Simulation summary

| Compound | Symmetry | Case | lab value | Functional | Remark | Result |
|---|---|---|---|---|---|---|
| VCr2InB4 | Pmmm | - | - | SevenNet-l3i5 (machine-learned potential) | without LO-TO splitting | highest zone-center phonon frequency 937 cm-1 |
| InGa<sub>2</sub>Sb<sub>3</sub>As<sub>6</sub> | P3m1 | - | - | r²SCAN | - | formation energy -0.06 eV/atom |
| Cu2HgSiSeS2Te | Cm | - | - | GGA-PBEsol | - | bulk modulus 69 GPa |
| WSiO<sub>4</sub> | Pmmm | Pmm2 chemical order, 50% hetero-pairs | - | vdW-DF | doubtful: it includes the strain energy of another functional's geometry | energy relative to the I41md order -19.72 meV/atom |
| AgTlVF<sub>6</sub> | F-43m | - | - | GGA-PBEsol | doubtful: the average over energy may be far from the value at the Fermi level itself, and can even change the other way | density of states within about 0.2 eV of the Fermi level 0.915 states/eV per atom |
| β-NaFeO2-type zinc germanium nitride | - | +1% strain applied along the [001] axis | ZnGeN2 (Pna21): a = 5.467, b = 6.446, c = 5.191 Å (powder XRD, on the paper's own axes) | r²SCAN | - | lattice constant a 5.442 Å; lattice constant b 6.420 Å; lattice constant c 5.245 Å; density 6.017 g/cm³; mean distance to the nearest neighbour 1.903 Å; shortest distance from Ge to its first shell of neighbours 1.857 Å |
| In<sub>4</sub>Sn<sub>3</sub> | R-3m | - | - | GGA-PBEsol | - | density of states within about 0.2 eV of the Fermi level 0.545 states/eV per atom |
| BaCaMnO<sub>4</sub> | I4mm | - | - | GGA-PBEsol | - | formation energy -2.48 eV/atom |
| Sr<sub>3</sub>Lu<sub>2</sub>O<sub>5</sub>Te | P4/mmm | - | - | r²SCAN | - | mean electron effective mass 0.41 m_e |
| CsKMg2BiSb | Aem2 | - | - | GW (G0W0 from r2SCAN) | - | computed smallest direct gap 1.425 eV |
| ReMoPSb3 | Cm | - | - | MACE-MPA-0 (machine-learned potential) | - | bulk modulus 115 GPa |
| PbMnWO<sub>6</sub> | P312 | up-up-down-down spin configuration | - | HSE12s | - | net magnetic moment 0.00 μB/atom |